First-principles data

Compound, Symmetry, Method, B0 [GPa], measured
W8MnAl, P4/m, r²SCAN, 253, -
sodium protactinium antimonide NaPaSb₂, #166, r2SCAN+rVV10, 35, -
Al₂Ir₆Sc₆BaSb₂, #115, r²SCAN, 86, -
CdAc₄P₄Te, #156, r²SCAN, 60, -
strontium ruthenium oxide SrRuO₃, #62, PBEsol, 144, "bulk modulus 192 GPa (orthorhombic perovskite, powder, 300 K, high-pressure XRD equation of state)"
ScHf5N4, C2/m, r²SCAN, 202, -
CoZn₂ intermetallic, #164, r²SCAN, 122, -
La2Zn2O5, Ima2, r²SCAN, 140, -
HfLaO₃F, #9, r²SCAN, 128, -
ZnSb₂O₄, #135, r²SCAN, 54, -
La3Sb2Se3, P4/nmm, r²SCAN, 58, -
Hf5Ge4, P41212, r²SCAN, 141, -
IrBe4Al, F-43m, r²SCAN, 192, -
AlMg₂SbO₆, #146, r²SCAN, 173, -
GaP₆N₁₁, #8, r2SCAN+rVV10, 187, -
Sc₈SbO₃₂As₇, #121, r²SCAN, 161, -
KPtBi intermetallic, #139, r2SCAN+rVV10, 27, -
lead silicide PbSi₂₃, #156, r²SCAN, 92, -
LiRuGaSn intermetallic, #216, r²SCAN, 114, -
Ti₈C₃N₄, #166, r²SCAN, 255, -
Fe4B, P-421c, r²SCAN, 179, Fe4B (amorphous): bulk modulus 141 GPa (293 K)
zirconium rhenium technetium germanide ZrRe₁₂Tc₁₂Ge₄, #217, r²SCAN, 297, -
strontium magnesium ruthenium silicide Sr₂MgRuSi₂, #129, PBEsol, 52, -
WFeGe, F-43m, r²SCAN, 235, -